Calculated properties

| crystal | space group | system | functional | remark | result | lab value |
|---|---|---|---|---|---|---|
| BaPbV$_{2}$Se$_{6}$ | P$\bar{6}$m2, no. 187 | under 6 GPa pressure | PBE | - | computed bandgap 0.00 eV | - |
| Cd5Zn3SSe7 | R3m | - | PBEsol | - | length of lattice vector a 4.149 Å; lattice constant c 82.11 Å; density 5.465 g cm⁻³; mean distance to the closest neighbouring atom 2.520 Å; shortest center-to-vertex distance in the Cd coordination polyhedron 2.512 Å; longest Cd bond length in the first coordination shell 2.636 Å | - |
| YLuO3 | P3m1 | +2.4% biaxial strain in the (0001) plane | PET-OMAD-S (machine-learned potential) | - | V/N 13.0 Å3/atom | - |
| WAl$_{3}$ | I4/mmm, no. 139 | - | rev-vdW-DF2 | - | computed bandgap 0.00 eV | - |
| GeSi3O8 | C2/m | +0.75% biaxial strain in the (100) plane | SevenNet-l3i5 (machine-learned potential) | - | ΔE vs. the undeformed cell 1.509 meV atom⁻¹; mean biaxial stress (tension positive) 3.829 GPa | - |
| TaZrC | P3m1 | - | PET-OMat-S (machine-learned potential) | - | lowest optical phonon frequency at Γ (imaginary shown as negative) 24.87 cm⁻¹ | - |
| wurtzite Si$_{0.5}$Ge$_{0.5}$ | - | +1% uniaxial strain parallel to [1$\bar{1}$00] | LDA | without LO-TO splitting | top zone-centre optical mode 412 cm⁻¹ | Si0.5Ge0.5 (diamond-type random alloy, Fd-3m): highest zone-centre phonon 490 cm⁻¹ (film, 300 K, Raman scattering) |
| InGaAlP$_{3}$ | P3m1, no. 156 | ε$_{biax}$ = +2.25% in the (11$\bar{2}$0) plane | PET-OMAD-S (machine-learned potential) | - | V/N 22.6 Å3/atom | - |
| Ga$_{5}$InN$_{6}$ | R3, no. 146 | - | r2SCAN | - | orientationally averaged effective hole mass (harmonic average) 0.440 m₀ | - |
| β-tin nitride | - | - | SevenNet-0+D3(BJ) (machine-learned potential) | - | enthalpy of formation 0.14 eV per atom | - |
| Ba$_{3}$YNiO$_{6}$ | R$\bar{3}$c, no. 167 | - | PBE+U | - | largest local magnetic moment (spin contribution) 1.550 μ_B | - |
| CuSbF$_{4}$ | Cmmm, no. 65 | - | PBEsol | - | length of lattice vector a 6.941 Å; cell parameter along the b axis 7.150 Å; lattice constant c 3.564 Å; density 4.907 g cm⁻³; mean distance to the closest neighbouring atom 2.148 Å; longest Cu bond length in the first coordination shell 2.217 Å | - |
| Cu$_{6}$MnO$_{8}$ | R$\bar{3}$m, no. 166 | in the Ni$_{6}$MnO$_{8}$ lattice | PBE | doubtful | computed bandgap 0.00 eV | - |
| TaReSe$_{4}$ | P$\bar{6}$m2, no. 187 | - | PBE+D3(BJ) | - | V/N 20.3 Å3/atom | - |
| LiAg$_{2}$Sn | P4$_{2}$/mmc, no. 131 | - | PBEsol | - | enthalpy of formation -0.16 eV per atom | - |
| Ti2InC | P63/mmc | +0.75% uniaxial strain along [11-20] | PBE | - | V/N 15.4 Å3/atom | - |